{"compound": "ordered In₀.₂₅Ga₀.₇₅Se", "space_group": "Cm", "system": "+0.8% biaxial strain in the (100) plane", "method": "rev-vdW-DF2", "mean atomic volume [Å³/atom]": 26}
{"compound": "L12 Fe3Pt", "space_group": "Pm-3m", "method": "DFT (PBEsol)", "mean atomic volume [Å³/atom]": 12, "expt.": "volume 12.97 Å³/atom (diffraction)"}